DFT results

At the r²SCAN level, ZnTiN2 [Pmc21] shows an elastic shear modulus of 61 GPa and a Young modulus of 164 GPa.

At the PBE level, SnPdLa [No. 189] shows a total magnetic moment per atom of 0.00 μB/atom.

According to r²SCAN+U, NbFeI<sub>6</sub> [No. 8] has a formation enthalpy of -0.47 eV atom⁻¹.

At the HSE06 level, SnTl<sub>2</sub>Sb<sub>2</sub>Te<sub>6</sub> [No. 147] shows a calculated electronic band gap of 0.36 eV.

According to r²SCAN, ZnPd<sub>2</sub>Mg [No. 123] has a ρ<sub>calc</sub> of 8.50 g/cc, a cohesive energy of the solid of 3.50 eV atom⁻¹ and a DOS at the Fermi level of 0.23 per eV per atom.

At the r²SCAN level, spinel lithium molybdate shows a total magnetic moment per atom of 0.00 μB/atom.

At the PBE level, PdPt4Ga2Al [Pbam] shows a volume of 15.1 Å3/atom.

At the r²SCAN level, Mn<sub>2</sub>SiO<sub>4</sub> (manganese orthosilicate) [No. 121] shows a ρ<sub>calc</sub> of 3.57 g/cc and a cohesive energy of the solid of 5.61 eV atom⁻¹. Measurements on Mn2SiO4 (tephroite, Pnma) find a density of 4.1 g/cm³.

According to PBE, YOsIrB2 [F222] has a bulk modulus B of 197 GPa.

At the r²SCAN level, AcMn2Al2 [I4/mmm] shows a total magnetic moment per atom of 0.00 μB/atom.

According to r²SCAN+rVV10, Na3TeO3F3 [R3] has a formation enthalpy of -2.14 eV atom⁻¹.

At the r²SCAN level, Sr<sub>3</sub>N<sub>6</sub>C<sub>2</sub> [No. 2] shows a formation enthalpy of -0.85 eV atom⁻¹.

At the r²SCAN level, K<sub>2</sub>P<sub>4</sub>S<sub>11</sub> [No. 1] shows an electronic contribution to the dielectric constant from r2SCAN of 4.72.

According to r²SCAN+U, Co<sub>2</sub>Si<sub>5</sub>O<sub>12</sub> [No. 16] has a maximum local moment m<sub>max</sub> of 2.51 Bohr magnetons, a saturation magnetisation μ_0M_s of 0.00 T and an energy change from FM to the most stable non-FM ordering of -10 meV per magnetic atom.

According to r²SCAN+rVV10, SnMgLi<sub>2</sub>Se<sub>4</sub> [No. 10] has a formation enthalpy of -1.06 eV atom⁻¹.

At the r²SCAN+rVV10 level, Sr2SiO4 [I4/mmm] shows a calculated smallest direct band-gap energy E<sub>g</sub>,dir of 5.10 eV.

At the r²SCAN level, KBaCo4P4 [Cmmm] (remark: the magnetic order is undecided) shows a maximum local moment m<sub>max</sub> of 0.39 Bohr magnetons, a saturation magnetisation μ_0M_s of 0.09 T, a spin polarization ratio at the Fermi energy (absolute value) of 45 % and an energy change from FM to the most stable non-FM ordering of 1 meV per magnetic atom.

At the r²SCAN+rVV10 level, NiSe<sub>2</sub> (nickel diselenide) [No. 164] shows a formation enthalpy of -0.34 eV atom⁻¹. Experimentally, NiSe2 (Pa-3) has a formation enthalpy of -108.78 kJ/mol.

At the r²SCAN+rVV10 level, FeCuSr<sub>2</sub>O<sub>4</sub> [No. 123] shows a total magnetic moment per atom of 0.00 μB/atom.

According to PET-OMat, by classical dynamics, Pt<sub>2</sub>NpGe<sub>2</sub> [No. 14] (temperature: 1200) has an average linear CTE (300–1200 K, MD with a universal MLIP) of 16.0 ppm/°C.

According to r²SCAN, RbLaSiC<sub>4</sub>N<sub>8</sub> [No. 82] has a calculated electronic band gap of 4.65 eV.

At the r²SCAN+U level, Nb<sub>6</sub>Mn<sub>3</sub>O<sub>11</sub> [No. 164] (remark: the magnetic order is undecided) shows a total magnetic moment per atom of 0.00 μB/atom.

According to r²SCAN+rVV10, MnCdBi<sub>2</sub>O<sub>6</sub> [No. 146] has a ρ<sub>calc</sub> of 8.69 g/cc, a ΔE vs. competing phases of 88 meV/atom and a cohesive energy of the solid of 4.19 eV atom⁻¹.

At the PBE level, ramsdellite TiO2 [Pnma] shows a volume of 11.7 Å3/atom. As measured, it has a volume of 11.43 Å³/atom (diffraction).